{"compound": "MgZnO2", "space_group": "R-3m", "method": "DFT-LDA", "shear modulus (Hill average) [GPa]": 105.8, "Young's modulus (Hill average) [GPa]": 268.1, "energy relative to the Pmn21 structure [meV/atom]": -73.96}
{"compound": "Hf₂W", "space_group": "Cmmm", "method": "PET-MAD-S 1.6 (machine-learned potential)", "lowest optical phonon at the zone centre (negative if imaginary) [cm⁻¹]": 28.43}
{"compound": "Ge₈SSe₇", "space_group": "Pm", "method": "DFT (PBE)", "computed smallest direct gap [eV]": 0.914}
{"compound": "Ba₂PbMoO₆", "space_group": "P4/mmm", "method": "r2SCAN meta-GGA", "density of states within about 0.2 eV of the Fermi level [states/eV per atom]": 0.270, "spin polarisation near the Fermi level [%]": 69.27, "largest spin moment on one atom [μB]": 0.481}
{"compound": "NiPd₅Ge₂Si", "space_group": "Pm", "method": "MACE-MPA-0 (machine-learned potential)", "formation energy [eV per atom]": -0.51}
{"compound": "ilmenite lithium metaniobate", "method": "DFT (PBEsol)", "computed band gap [eV]": 3.95, "lab value": "LiNbO3 (R3c): optical gap 3.72 eV (single crystal, nominally pure, congruent composition (Li-deficient), optical transmission edge)"}
{"compound": "GeSb2Te4", "space_group": "I-4m2", "method": "DFT (PBE)", "volume [Å³ per atom]": 32.2}
{"compound": "Pt₁₀Zn₃Sn₃", "space_group": "Amm2", "system": "+2.4% biaxial (100) strain at constant perpendicular cell length", "method": "rev-vdW-DF2", "remark": "doubtful: the average over energy may be far from the value at the Fermi level itself, and can even change the other way", "density of states within about 0.4 eV of the Fermi level [states/eV per atom]": 0.327}
{"compound": "Sr₄AlVO₈", "space_group": "C2/m", "method": "HSE06 hybrid DFT", "computed band gap [eV]": 2.27}
{"compound": "PdCoO₂ delafossite", "method": "DFT (PBE)", "lattice constant a [Å]": 2.861, "lattice constant c [Å]": 17.83, "density [g/cm³]": 7.776, "mean distance to the nearest neighbour [Å]": 1.936, "shortest distance from O to its first shell of neighbours [Å]": 1.912, "longest distance from O to its first shell of neighbours [Å]": 2.010, "lab value": "a = 2.83, c = 17.73 Å (3R delafossite, 300 K)"}
{"compound": "Au₂PdAg", "space_group": "F4̄3m", "method": "optB88-vdW", "remark": "without LO-TO splitting", "highest zone-center phonon [cm⁻¹]": 170}
{"compound": "SrCaNb₂O₆", "space_group": "Fm3̄m", "method": "rSCAN", "computed band gap [eV]": 0.00}